Simulation summary

Formula & Space group & System & Method & Volume [Å³ per atom] & measured \\
\hline
F6 Ni1 Si1 & R-3 & - & r2SCAN+U & 10.8 & - \\
Al1 F6 K2 Li1 & P-3m1 & - & r²SCAN & 12.2 & volume 12.52 Å³/atom (diffraction) \\
FeTaSe3 & P21/m & - & r2SCAN+rVV10 & 21.9 & - \\
As1 Co3 Gd2 & R-3m & - & r²SCAN & 17.4 & - \\
Cl3 H3 N1 P1 & P2_1/m & - & r2SCAN+D4 & 18.1 & - \\
F13 Hf2 Rb2 Tl3 & C2/m & - & GGA-PBE & 19.8 & - \\
Hf3 Mg2 O13 Ta2 & P1 & spin polarisation off & GGA-PBE & 11.2 & - \\
Cu1 Mg1 Mn3 O12 Ti3 & P1 & - & r²SCAN & 10.2 & - \\
Cl9 Cs3 Fe2 & P6_3/mmc & - & r2SCAN+U+rVV10 & 28.3 & volume 28.79 Å³/atom (diffraction) \\
Co17 La2 & R-3m & - & GGA-PBE & 13.2 & - \\
Ga3 Sc1 & Pmmn & - & r²SCAN & 17.3 & Ga3 Sc1 (Pm-3m): volume 17.17 Å³/atom (diffraction) \\
AgCuO2 & C2/m & - & r2SCAN+rVV10 & 11.6 & AgCuO2 (R-3m): volume 12.39 Å³/atom (diffraction) \\
Si6 Ti2 W1 & C222 & - & r²SCAN & 13.7 & - \\
AgTaF6 & P42/mcm & - & HSE & 15.7 & volume 14.98 Å³/atom (diffraction) \\
Cu1 Ni2 O4 & Fd-3m & - & r²SCAN & 9.5 & - \\
demicheleite-(Br) (BiSBr) & Pnma & - & r2SCAN+D4 & 27.8 & volume 26.00 Å³/atom (diffraction) \\